DFT results

## ordered GaP0.8As0.2 (space group R3m)
PBE results
volume per atom: 21.4 Å3/atom

## ordered Sn0.75Ge0.25O2 (space group Immm)
LDA results
volume per atom: 11.1 Å3/atom

## Al2GaPAs2 (space group Cm)
r2SCAN+rVV10 results
volume per atom: 21.8 Å3/atom

## TiVS4 (space group P2/m)
PBE+D3(BJ) results
volume per atom: 16.9 Å3/atom

## Co4Ir (space group C2/m)
SevenNet-l3i5 (machine-learned potential) results
volume per atom: 11.7 Å3/atom

## RuAs4 (space group P21/c)
PBE results
volume per atom: 19.3 Å3/atom

## Nb4ZrHfC2N4 (space group C2/m)
PBEsol results
volume per atom: 11.1 Å3/atom

## K2FCl (space group Pma2)
PBE results
volume per atom: 28.2 Å3/atom

## Pt3Li3ZnGe (space group Pmm2)
PBEsol results
volume per atom: 14.0 Å3/atom

## α-Bi
PBE results
volume per atom: 36.9 Å3/atom
expt.: volume = 34.99 Å³/atom (4 K, diffraction)

## PtRbCsCl6 (space group F-43m)
MACE-MPA-0 (machine-learned potential) results
volume per atom: 32.6 Å3/atom

## Co7Fe (space group P-6m2)
SevenNet-l3i5 (machine-learned potential) results
volume per atom: 10.8 Å3/atom

## Si3C5 (space group P-43m)
GFN1-xTB (tight binding) results
volume per atom: 9.7 Å3/atom

## half-Heusler CdLiAs (space group F-43m)
rev-vdW-DF2 results
volume per atom: 21.3 Å3/atom

## AlInAsSb (space group R3m)
PBEsol results
volume per atom: 28.5 Å3/atom

## α-PbCsI3 (space group Pm-3m)
optB88-vdW results
volume per atom: 52.4 Å3/atom
expt.: PbCsI3 (Pnma): volume = 47.46 Å³/atom (295 K, diffraction)

## Fe3Si (space group Pm-3m)
PBE results
volume per atom: 11.5 Å3/atom
expt.: Fe3Si (Fm-3m): volume = 11.24 Å³/atom (diffraction)

## alpha-NaS (space group P-62m)
PET-OMAD-S (machine-learned potential) results
volume per atom: 22.2 Å3/atom
expt.: NaS (R-3m): volume = 26.23 Å³/atom (diffraction)

## VNbO4 (space group Cmmm)
MACE-MPA-0 (machine-learned potential) results
volume per atom: 11.6 Å3/atom

## HfSiC2 (space group P3m1)
PET-MAD-S 1.6+D3(BJ) (machine-learned potential) results
volume per atom: 13.0 Å3/atom

## L10 AuPd (space group P4/mmm)
PBE results
volume per atom: 16.7 Å3/atom

## MoWS2Se2 (space group Cm)
optB88-vdW results
volume per atom: 20.0 Å3/atom

## ordered Sn0.5Ge0.5 (space group Fmmm)
PET-OMat-S (machine-learned potential) results
volume per atom: 24.2 Å3/atom

## Al3Ga2InAs2P4 (space group Cm)
PBE+D4 results
volume per atom: 22.0 Å3/atom